Formula, Symmetry, Method, Mean atomic volume [Å^3/atom], measured
W3C, R-3c, r2SCAN, 13.4, -
NbO4Rh, #109, r2SCAN, 11.2, -
β-manganese dioxide, -, HSE06, 9.1, volume = 9.24 Å³/atom (diffraction)
ErGa, Cmcm, r2SCAN+rVV10, 22.6, -
CoMn5S4, #6, r2SCAN, 16.8, -
AgInAlOF5, Imma, r2SCAN+rVV10, 14.6, -
KO6Si2Sr, #225, r2SCAN, 9.7, -
barium metavanadate, #68, r2SCAN+rVV10, 14.6, -
ordered HgTe0.25Se0.25S0.5, #121, r2SCAN+rVV10, 28.6, -
Se4Tl3V, #217, r2SCAN, 29.9, -
cerium oxyselenide, #164, r2SCAN, 20.0, -
Ir4Si5, #116, r2SCAN, 14.9, -
AlB4Mg2O, #166, r2SCAN, 9.3, -
indium monoxide, #194, r2SCAN, 16.5, -
Heusler Co2NbSn, -, r2SCAN, 14.6, volume = 14.56 Å³/atom (diffraction)
magnesium iodide, #136, r2SCAN, 35.4, "MgI2 (P-3m1): volume = 34.18 Å³/atom (150 K, diffraction)"